Calculated properties

## cubic FeCo₃Mn₄ [Im3̄m]
DFT-PBEsol results
bulk modulus: 231 GPa

## hexagonal FrZnI₃ [P6₃/mmc]
optB88-vdW results
energy of formation: -1.24 eV/atom

## hexagonal YMo₂B₆ [P6/mmm], on the lattice of YNb2B6
PBEsol+DMFT results
largest lasting moment of a d shell in the paramagnet: 0.277 μB
largest instantaneous moment of a d shell: 1.775 μB
mass enhancement of the quasiparticles: 1.223

## rhombohedral Ti₄Mo [R3̄m]
MACE-MPA-0 (machine-learned potential) results
energy of formation: -0.03 eV/atom

## rhombohedral GaAl₂B₂Sb₅ [R3m], -1.5% uniaxial strain along [0001], other dimensions held
DFT (r2SCAN) results
calculated band gap: 0.00 eV

## orthorhombic Zr₂CuAl [Pmmm]
DFT (LDA) results
volume: 17.1 Å³/atom

## LaNi2Si2 [I4/mmm]
PBEsol+DMFT results
largest lasting moment of a d shell in the paramagnet: 0.082 μB
largest instantaneous moment of a d shell: 0.998 μB
mass enhancement of the quasiparticles: 1.207

## orthorhombic Sc₂TiPt₃ [Immm]
DFT (r2SCAN) results
energy of formation: -1.24 eV/atom

## trigonal Zn₃S₂Te [P3m1], -1.5% biaxial strain in the (0001) plane
DFT (r2SCAN) results
strain normal to the (0001) plane: 0.897 %

## orthorhombic LaYO3 [Pnma], +2.4% biaxial strain in the (001) plane
evGW0@PBEsol results
calculated band gap: 7.84 eV

## tetragonal HfNb₂Mn₃ [P4/mmm]
DFT (LDA) results
energy of formation: -0.16 eV/atom

## cubic FeTaF₆ [Fm3̄m]
mBEEF results
calculated band gap: 0.00 eV

## rhombohedral BTeF [R3m]
r2SCAN+rVV10 results
mean electron mass: 0.34 m_e

## monoclinic TaTiC [Cm], on the lattice of TaVC
DFT (r2SCAN) results
density of states within about 0.2 eV of the Fermi level: 0.643 states/eV per atom

## tetragonal LaCdAsO [P4/nmm]
DFT-PBEsol results
elastic constant C13: 43.90 GPa
elastic constant C33: 85.61 GPa
elastic constant C44: 32.54 GPa
Poisson's ratio (Hill average): 0.266
longitudinal speed of sound in a polycrystal: 4.145 km/s
transverse speed of sound in a polycrystal: 2.339 km/s

## InAlPAs [R3m]
mBJ+SOC results
calculated smallest direct gap: 2.032 eV

## hexagonal TiMo₃Ru₄ [P6̄m2]
MACE-MPA-0 (machine-learned potential) results
volume: 14.7 Å³/atom

## NbCu4 [I4/m]
DFT (r2SCAN) results
density of states within about 0.2 eV of the Fermi level: 0.613 states/eV per atom

## trigonal Cr₂MoVN₄ [P3m1]
hybrid DFT (HSE06) results
volume: 8.5 Å³/atom

## monoclinic SrTa₂O₆ [C2/m]
hybrid DFT (HSE06) results
volume: 14.7 Å³/atom
experiment: SrTa2O6 (Pnma): volume 13.12 Å³/atom (diffraction)

## delafossite AgAlO₂ [R3̄m]
SG4 results
static permittivity: 10.9

## GdGa3O6 [R3], -1.2% uniaxial strain along [0001]
MGGAC results
net moment: 0.70 μB/atom

## tetragonal MgBi₂O₆ [P4₂/mnm], +3% uniaxial strain along [001], other dimensions held
DFT (r2SCAN) results
energy relative to the unstrained cell: 9.612 meV/atom
uniaxial stress, positive in tension: 7.852 GPa

## trigonal MgZrTeO₆ [P312], +3% biaxial strain in the (11-20) plane, other dimensions held
TM results
calculated band gap: 2.28 eV

## tetragonal MgNi [P4/mmm]
hybrid DFT (HSE06) results
calculated band gap: 0.00 eV

## KRbCa2AsSb [P4mm]
r2SCAN+D4 results
volume: 36.8 Å³/atom

## SrSnN2O8 [C2/m]
SevenNet-l3i5 (machine-learned potential) results
energy of formation: -0.85 eV/atom

## rhombohedral CsKRbLaI₆ [R3]
SevenNet-0 (machine-learned potential) results
elastic constant C44: 2.39 GPa
highest zone-centre vibration of the computed cell: 113.4 cm⁻¹
energy of mixing from CsRb2LaI6 and CsK2LaI6 in the R3 structure: -1.943 meV/atom
Poisson's ratio (Hill average): 0.407
longitudinal speed of sound in a polycrystal: 1.670 km/s
transverse speed of sound in a polycrystal: 0.660 km/s

## monoclinic Na₂Ge₂O₅ [C2/m]
hybrid DFT (HSE06) results
calculated band gap: 3.88 eV

## BaSb [P-6m2]
DFT (r2SCAN) results
energy of formation: -1.20 eV/atom

## Tl2AgRhH6 [P-3m1]
WC results
energy of formation: 0.01 eV/atom

## triclinic CsYIn₂I₂Br₄ [P1]
DFT-PBEsol results
mean distance from I to its nearest neighbour: 3.058 Å